K2NbO6Ta (Cm), -1% uniaxial strain along [001] by r²SCAN -> maximum first-shell O–neighbour separation r_max 2.153 angstrom
CuPd (R-3m) by AM05 (remark: doubtful: it includes the strain energy of another functional's geometry) -> energy relative to the CsCl-type phase 25.57 meV atom⁻¹
In6AlP5Sb2 (R3m) by MACE-MPA-0+D3(BJ) (machine-learned potential) -> c44 19.14 GPa, VRH Poisson's ratio 0.342, Vickers hardness (empirical model) 3.309 GPa, aggregate compressional wave velocity V_P 4.335 km s⁻¹, transverse wave speed c_T in a polycrystalline solid 2.125 km s⁻¹, elastic-constant Debye temperature T_D 236.2 K
AlNi2V (P4/mmm), +2% biaxial strain in the (001) plane by r²SCAN -> ε_zz (z normal to the (001) plane) -2.732 %
BaSrLaBiO6 (Cm) by SevenNet-0 (machine-learned potential) (remark: without LO-TO splitting) -> top zone-centre optical mode 576 cm⁻¹
PtS2Se2W (Pm) by OFR2 -> near-Fermi-level density of states (DOS, window half-width ≈ 0.2 eV) 0.607 states/eV per atom
Fe7Ni (Cmmm), +1.2% biaxial strain in the (001) plane by PET-OMat-S (machine-learned potential) -> energy difference ΔE with respect to the unstrained lattice 2.764 meV atom⁻¹, half-trace of the in-plane stress tensor (compression negative) 3.162 GPa
Al6Ga2Rh (P-62m) by mBEEF -> cell volume per atom 16.1 Å^3/atom
BaLi4P2 (R-3m) by AM05+SOC -> computed smallest direct gap 1.275 eV
AuIn2Ni2 (P3m1) by GGA-PBEsol -> ΔH_f -0.18 eV per atom
AlC2GeMo4 (P-6m2), -1.2% biaxial strain in the (10-10) plane by r²SCAN -> near-Fermi-level density of states (DOS, window half-width ≈ 0.2 eV) 0.531 states/eV per atom, energy difference ΔE with respect to the unstrained lattice 4.651 meV atom⁻¹, half-trace of the in-plane stress tensor (compression negative) -4.813 GPa
Ge2MgSc2 (P4/mbm) by r²SCAN -> ΔH_f -0.78 eV per atom
Pb3Hg2S2Te3 (Cm), +1.6% uniaxial strain along [010] by GGA-PBEsol -> energy difference ΔE with respect to the unstrained lattice 0.791 meV atom⁻¹, uniaxial stress (+ tensile, − compressive) 0.577 GPa
C5H7N11O6 (P-1), at 4 GPa by LDA -> computed band-gap energy 1.41 eV
Hf2FeCo3 (P63/mmc) by PET-OMat-S (machine-learned potential) -> G_H 67.74 GPa, Young's modulus (Voigt–Reuss–Hill average) 176.4 GPa, c11 236.8 GPa, c12 78.26 GPa, c13 109.3 GPa, c33 280.7 GPa
FrHgLiTe2 (I-4m2) by r²SCAN0 -> threshold energy for strong absorption (10 per micrometer) 2.990 eV, reflectance at 589 nm 21.28 %, refractive index at a wavelength of 589 nm 2.713, 589 nm extinction coefficient 0.004, refractive index at a wavelength of 193 nm 2.450, 193 nm extinction coefficient 1.745
Ga3Al2P4As (R3m), +1% biaxial strain in the (0001) plane by GGA-PBEsol -> hole effective mass m_h* harmonically averaged over directions 0.230 m0, energy difference ΔE with respect to the unstrained lattice 2.246 meV atom⁻¹, half-trace of the in-plane stress tensor (compression negative) 1.807 GPa
AlB2-type B2Zr, -2% uniaxial strain along [0001] by r²SCAN -> cell volume per atom 10.2 Å^3/atom; vs expt.: unstrained B2Zr (P6/mmm): volume = 10.18 Å³/atom (diffraction)
TiCoNiZn (F-43m) by LDA -> ΔH_f -0.41 eV per atom
AgCoTi (I4mm), at 7.5 GPa by GGA-PBEsol -> near-Fermi-level density of states (DOS, window half-width ≈ 0.2 eV) 0.622 states/eV per atom, mean magnitude of the group velocity on the Fermi surface 2.618 10⁵ m/s
Nb2Ni (I4/mcm) by PET-OMat-S (machine-learned potential) -> ΔH_f -0.16 eV per atom
B2Fe3Ho (P6/mmm) by r²SCAN (remark: doubtful) -> cell volume per atom 11.3 Å^3/atom
Pt3SnTe8 (P2/m) by r²SCAN -> ΔH_f -0.36 eV per atom
AgIn4Pt2 (R-3m) by LDA -> near-Fermi-level density of states (DOS, window half-width ≈ 0.2 eV) 0.413 states/eV per atom
LiBSe2 (I-42d), -1% uniaxial strain along [001] by rSCAN -> hole effective mass m_h* harmonically averaged over directions 0.386 m0, median optical excitation energy 6.354 eV, energy difference ΔE with respect to the unstrained lattice 0.208 meV atom⁻¹, uniaxial stress (+ tensile, − compressive) -0.361 GPa
Pt5Ni7 (Pmmm) by MEAM (force field) -> cell volume per atom 12.7 Å^3/atom
Fe2Mn5Ni3 (P4/mmm) by PET-OMat-S (machine-learned potential) -> cell volume per atom 12.0 Å^3/atom
CdHgMg2SeTe3 (Pm) by r²SCAN -> ΔH_f -0.76 eV per atom
Ag3CuSr4Zn2 (Cm) by HSE -> cell volume per atom 27.7 Å^3/atom
Ca4GeMg4Si3 (I4mm), +1.5% biaxial strain in the (001) plane by r²SCAN0 -> computed band-gap energy 1.23 eV
CdGa4Sb4Se (R3m) by PET-MAD-S 1.6 (machine-learned potential) -> c44 22.94 GPa, VRH Poisson's ratio 0.272, aggregate compressional wave velocity V_P 3.865 km s⁻¹, transverse wave speed c_T in a polycrystalline solid 2.165 km s⁻¹, elastic-constant Debye temperature T_D 233.7 K
BaSrPdAg3Ga4 (I212121), +3% uniaxial strain along [001] by PET-MAD-S 1.6 (machine-learned potential) -> cell volume per atom 22.3 Å^3/atom